DFT results

Task: estimate the r2SCAN+U result for LiMg2NiO4 [P4/mmm, tetragonal].
Answer: volume 9 Å³/atom

Task: estimate the r2SCAN meta-GGA result for Na2AgSb [Cmcm, orthorhombic].
Answer: calculated least direct gap 1.00 eV

Q: What does r2SCAN meta-GGA give for Cs2ZnSi [Cmcm]?
A: The density is 3.92 g/cm³, the energy above competing phases is 15 meV/atom and the cohesive energy is 1.96 eV/atom.

Q: What does r2SCAN+rVV10 give for EuGaCl3 [Cmcm, orthorhombic] (remark: the magnetic order is undecided)?
A: The largest atomic moment is 6.85 μB, the magnetisation is 0.61 T and the lead of parallel spins over the best other order is 0.0 meV per magnetic atom.

Q: What does r2SCAN meta-GGA give for MgTi3Ni2B4 [Pmmm]?
A: The bulk modulus is 168 GPa.

Task: estimate the HSE06 hybrid DFT result for LaO(NO3) [Pmmn, orthorhombic].
Answer: calculated least direct gap 4.23 eV

Q: What does r2SCAN meta-GGA give for Hg3Te2F2 [I2_13, cubic]?
A: The volume is 26 Å³/atom.

Q: What does r2SCAN meta-GGA give for SrSn [Cmcm, orthorhombic]?
A: The volume is 35 Å³/atom.
Experimentally, it has a volume of 34.25 Å³/atom (diffraction).

Q: What does r2SCAN+rVV10 give for CsTl4I5 [Cmcm]?
A: The formation energy is -0.9 eV/atom.

Q: What does r2SCAN+U+rVV10 give for CuNiBr4 [Pc, monoclinic]?
A: The formation energy is -0.5 eV/atom.

Task: estimate the r2SCAN+rVV10 result for Cs2CdBr4 [Pnma, orthorhombic].
Answer: formation energy -1.6 eV/atom

Task: estimate the r2SCAN+rVV10 result for ScCoGeH2 [P-6m2, hexagonal].
Answer: formation energy -0.4 eV/atom